DFT results

FeCl3 [#221], at p = 2 GPa by DFT (PBEsol) -> average volume per atom 25 A^3/atom; vs experimental value: FeCl3 (R-3) at ambient pressure: volume 23.12 Å³/atom (diffraction)
AlCuCs2Cl6 [#225] by PBE+D4+U -> average volume per atom 25 A^3/atom
RuTa [#123], +2% (001) biaxial strain by MACE-MPA-0 (machine-learned potential) -> average volume per atom 16 A^3/atom; vs experimental value: unstrained RuTa (P4/mmm): volume 15.37 Å³/atom (diffraction)
GeSiN2O [#8] by PET-OMat-S (machine-learned potential) -> average volume per atom 13 A^3/atom
spinel Cr2HgS4, uniaxially strained by -1% along [001] by PET-OMat-S (machine-learned potential) -> average volume per atom 20 A^3/atom
AlRu2Mo [#225] by BLYP -> average volume per atom 15 A^3/atom
Zr3HfCN3 [#160], +2.4% (0001) biaxial strain by r2SCAN meta-GGA -> average volume per atom 13 A^3/atom
AgCu3I4 [#215] by DFT (PBEsol) -> average volume per atom 28 A^3/atom